Computed values

WC gives cubic Li₉NSe₃ (#221) (same cell size and shape as Li₉NS₃) a calculated minimum direct energy gap of 2.121 eV.
PBEsol+U+SOC gives LaCo2Ge2 (I4/mmm) a mean density of states in a window of roughly ±0.4 eV centred on E_F of 0.846 states/eV per atom.
PBEsol+DMFT gives orthorhombic Ga₂MnO₈Sb (#65) (at p = 5 GPa) a largest long-lived d-shell local moment in the paramagnetic state of 2.257 Bohr magnetons, a maximum equal-time d-shell moment of 2.664 Bohr magnetons and a m*/m_band of 1.910.
r²SCAN+rVV10 predicts that Ni5BiIn9 (P31m) has a formation enthalpy of 0.0 eV atom⁻¹.
GGA-PBEsol gives monoclinic Ba₃Ge₃Pb₂SnSr₃ (#5) a formation enthalpy of -0.6 eV atom⁻¹.
HSE gives orthorhombic ordered Hf₀.₂₅Ti₀.₇₅O₂ (#71) a calculated band gap E_g of 3.6 eV.
PET-OMat-S (machine-learned potential) predicts that hexagonal KLuO₂ (#194) (at p = 10 GPa) has an incompressibility of 127 GPa.
BEEF-vdW gives tetragonal As₂In₃LiS₂ (#115) (remark: doubtful: the gap is so narrow that the bands may be inverted) a m_h* (harmonic average over directions) of 0.104 m0.
SevenNet-l3i5+D3(BJ) (machine-learned potential) predicts that tetragonal Ba₄O₁₀Zr₃ (#139) (remark: without LO-TO splitting) has a highest-frequency Γ mode without LO–TO splitting of 690 cm⁻¹.
HSE12s predicts that cubic In₂OSr₆ (#225) has an atomic volume of 34 Å^3/atom.
DFT-LDA predicts that monoclinic Ga₂Li₂S₆Si (#9) (same cell size and shape as Li₂In₂SiS₆) has a calculated band gap E_g of 2.2 eV.
HSE gives MnCo5Sb (P4/mmm) (remark: doubtful: it includes the strain energy of another functional's geometry) a formation enthalpy of 0.2 eV atom⁻¹.
GGA-PBEsol gives tetragonal FeNi₄PdPt₂ (#115) a magnetization M of 0.8 μB/atom.
MACE-MPA-0 (machine-learned potential) predicts that monoclinic MgS₃Ti (#15) has an atomic volume of 22 Å^3/atom.
GGA-PBEsol gives orthorhombic Ag₃Ga₂Ni₃ (#47) a wavenumber of the lowest-lying optical phonon at the Brillouin zone centre (negative if imaginary) of 80.43 cm⁻¹.
N12 gives rhombohedral Al₂In₂N₅Sc (#160) (remark: doubtful: it includes the strain energy of another functional's geometry) a formation enthalpy of -0.6 eV atom⁻¹.
MS2 predicts that trigonal Ga₃P₄Sb (#156) has a mean density of states in a window of roughly ±0.2 eV centred on E_F of 0.337 states/eV per atom.
HSE gives tetragonal SeSn (#87) ((001) in-plane biaxial strain of +1.6%) an atomic volume of 35 Å^3/atom. In the lab, unstrained SeSn (Fm-3m) shows a volume of 27.27 Å³/atom (diffraction).
PBEsol+DMFT gives monoclinic Ca₂CrNbO₆ (#12) a largest long-lived d-shell local moment in the paramagnetic state of 2.890 Bohr magnetons and a maximum equal-time d-shell moment of 3.042 Bohr magnetons.
HSE predicts that tetragonal BiTeU (#129) has a mean density of states in a window of roughly ±0.2 eV centred on E_F of 0.264 states/eV per atom, a spin polarization ratio near the Fermi energy of 49.21 % and a highest spin moment of any atom of 2.696 Bohr magnetons.
r²SCAN+rVV10 predicts that rhombohedral BiInSe₂ (#160) (uniaxial [11̄00] strain of +1%) has an atomic volume of 29 Å^3/atom.
r²SCAN predicts that HfTa2VC3 (R3m) has a mean density of states in a window of roughly ±0.2 eV centred on E_F of 0.629 states/eV per atom.
r²SCAN+D3(BJ) predicts that C6H6In2F2S4 (P-1) (at 1 GPa) has an atomic volume of 14 Å^3/atom.
LMBJ predicts that triclinic C₄H₈N₃O₄P (#1) (at p = 4.5 GPa) has a m_h* (harmonic average over directions) of 4.088 m0.